{"formula": "ZnTe", "sg": "F-43m", "case": "+0.75% biaxial strain in the (001) plane", "xc": "PBE", "remark": "doubtful", "direction-averaged optical dielectric constant": 9.281, "experiment": "unstrained ZnTe (F-43m): electronic permittivity = 7.28 (300 K)"}
{"formula": "SrLaCuO4", "sg": "Cmmm", "case": "ε_biax = -0.8% in the (001) plane", "xc": "r2SCAN", "V/N [Å³ per atom]": 13.1}
{"formula": "ordered Cd0.25Zn0.75S0.75Se0.25", "sg": "Pm", "case": "ε_biax = +0.5% in the (001) plane", "xc": "HSE06@PBE", "calculated electronic band gap [eV]": 2.69}
{"formula": "In2Mn5C3", "sg": "R-3m", "xc": "PBE", "magnetic moment [μ_B/atom]": 0.00}
{"formula": "LaHfNO2", "sg": "I212121", "xc": "r2SCAN", "calculated electronic band gap [eV]": 2.87, "experiment": "LaHfNO2 (Pnma): band gap = 3.35 eV"}
{"formula": "InLiH2F2", "sg": "R3m", "case": "at 2 gigapascals", "xc": "optB88-vdW", "calculated electronic band gap [eV]": 2.16}
{"formula": "MgZn2O3", "sg": "P3m1", "case": "at 12 gigapascals", "xc": "PBEsol", "remark": "doubtful", "directionally averaged hole effective mass (harmonic mean) [m₀]": 0.655}
{"formula": "AlB5N4As2", "sg": "Cm", "xc": "PET-OMAD-S (machine-learned potential)", "V/N [Å³ per atom]": 12.0}
{"formula": "TiMn6Ge6", "sg": "P6/mmm", "xc": "PBE", "magnetic moment [μ_B/atom]": 0.94}
{"formula": "Zn3STe2", "sg": "P3m1", "xc": "PBE", "lowest q = 0 optical phonon frequency ν_opt (minus sign if imaginary) [cm⁻¹]": 38.57}
{"formula": "Ti3MoSi4", "sg": "Pm", "case": "+3% uniaxial strain along [010], other dimensions held", "xc": "PBE", "density of states within about 0.2 eV of the Fermi energy [states/eV per atom]": 0.699, "E_strain [meV per atom]": 9.487, "uniaxial stress σ (positive in tension) [GPa]": 6.692}
{"formula": "FeCl2", "sg": "P42/mnm", "case": "-2.4% biaxial strain in the (001) plane, other dimensions held", "xc": "PET-OMat-S (machine-learned potential)", "remark": "not the ground state", "E_strain [meV per atom]": 7.420, "mean in-plane stress σ_∥ (positive = tensile) [GPa]": -2.464}
{"formula": "hcp nickel", "xc": "PET-OMat-S (machine-learned potential)", "second-order elastic constant C44 [GPa]": 55.98, "Poisson's ratio from the Hill-averaged bulk and shear moduli": 0.332, "polycrystalline P-wave velocity [km/s]": 5.832, "S-wave velocity of the polycrystalline material [km/s]": 2.928, "elastic Debye temperature θ_D [K]": 442.1, "experiment": "Ni (A1 (fcc), Fm-3m): Poisson's ratio = 0.304; Ni (Fm-3m): longitudinal speed of sound = 5814 m/s (293 K, unmagnetized, hard); Ni (fcc, Fm-3m): transverse speed of sound = 3105 m/s (polycrystal); Ni (phase not stated): Debye temperature = 450 K (low-temperature limit, approximate)"}
{"formula": "SnGeTe2", "sg": "Pm", "case": "+3% biaxial strain in the (001) plane", "xc": "PBE", "calculated E_g^dir [eV]": 0.207}
{"formula": "BaPd2Sb2", "sg": "P4/mmm", "case": "-1% biaxial strain in the (001) plane", "xc": "r2SCAN", "V/N [Å³ per atom]": 25.7}
{"formula": "ordered W0.75Mo0.25S0.25Se1.75", "sg": "P3m1", "xc": "LDA", "V/N [Å³ per atom]": 19.1}
{"formula": "lead(II) metasilicate (PbSiO3)", "sg": "Pm-3m", "case": "applied [001]–[110] shear of +4.5%", "xc": "LDA", "calculated E_g^dir [eV]": 2.954}
{"formula": "ordered Mg0.5Zn0.5O", "sg": "P3m1", "xc": "GW (G0W0@PBE)", "calculated electronic band gap [eV]": 3.41, "experiment": "Mg0.5Zn0.5O (alloy): band gap = 4.5 eV (film, metastable solid solution)"}
{"formula": "Li2PbTiSe4", "sg": "Pmm2", "xc": "PBE", "V/N [Å³ per atom]": 23.4}
{"formula": "zinc-blende boron monophosphide", "sg": "F-43m", "case": "ε_biax = -1.2% in the (110) plane", "xc": "MACE-MPA-0 (machine-learned potential)", "V/N [Å³ per atom]": 11.4, "experiment": "unstrained BP (F-43m): volume = 11.77 Å³/atom (diffraction)"}
{"formula": "TiTaIr4", "sg": "F-43m", "xc": "PBE", "enthalpy of formation [eV per atom]": -0.29}
{"formula": "CuPt-ordered InP0.5As0.5", "xc": "GFN1-xTB (tight binding)", "V/N [Å³ per atom]": 27.2}
{"formula": "SbAlP2", "sg": "P-4m2", "xc": "PBE+D3(BJ)", "V/N [Å³ per atom]": 24.3}
{"formula": "FeNiB2", "sg": "I-4m2", "case": "+3.6% biaxial strain in the (100) plane", "xc": "WC", "magnetic moment [μ_B/atom]": 0.30}
{"formula": "HfCo2Si2", "sg": "I4/mmm", "xc": "PBE", "enthalpy of formation [eV per atom]": -0.76}
{"formula": "WMo3S7Se", "sg": "P3m1", "case": "-1.5% uniaxial strain along [1-100]", "xc": "GFN1-xTB (tight binding)", "remark": "doubtful: it relaxed to a cell whose proportions differ from the given one's by over 8%", "E_strain [meV per atom]": 1.948, "uniaxial stress σ (positive in tension) [GPa]": -2.370}
{"formula": "CV2", "sg": "P-3m1", "case": "+1.5% biaxial strain in the (0001) plane", "xc": "GFN1-xTB (tight binding)", "E_strain [meV per atom]": 4.819, "mean in-plane stress σ_∥ (positive = tensile) [GPa]": 3.901}
{"formula": "ordered WS1.25Se0.75", "sg": "Cm", "case": "Cm configuration, 40% heteroatomic pairs", "xc": "r2SCAN", "remark": "doubtful: it includes the strain energy of another functional's geometry", "energy difference ΔE with respect to the Cm arrangement having 35% dissimilar-atom pairs [meV per atom]": -2.750}
{"formula": "antifluorite dipotassium monosulfide", "xc": "PBE", "static dielectric constant": 6.4}
{"formula": "Sc2ZnSn", "sg": "P4/mmm", "xc": "PBEsol", "V/N [Å³ per atom]": 19.9}
{"formula": "Ga3AlAs4", "sg": "Pmm2", "case": "+2% biaxial strain in the (100) plane", "xc": "PBEsol", "remark": "without LO-TO splitting", "ω_max(Γ) [cm⁻¹]": 351}
{"formula": "Ge6O", "sg": "P-31m", "case": "at 10 gigapascals", "xc": "GFN1-xTB (tight binding)", "remark": "doubtful: it relaxed to a cell whose proportions differ from the given one's by over 8%", "density of states within about 0.2 eV of the Fermi energy [states/eV per atom]": 0.605}